When the (131) surface of V5GeSi2 [Fmmm] is calculated with r2SCAN, the surface energy is 2.40 J/m².
When the (110) surface of Sr4Bi6O19 [I23] is calculated with r2SCAN (remark: a learned potential puts a cut that couldn't be used 0.17 J/m² lower), the semilocal ionisation energy is 6.02 eV and the semilocal electron affinity is 5.31 eV.
When Ca4Zr3V8WO32 [Cm] is calculated with r2SCAN, the density is 4.27 g/cm³, the energy above competing phases is 60 meV/atom and the cohesive energy is 6.30 eV/atom.
When FeB-type lanthanum monosilicide is calculated with r²SCAN+rVV10, the volume is 25.6 Å³ per atom. When it is measured, the volume is 25.16 Å³/atom (diffraction).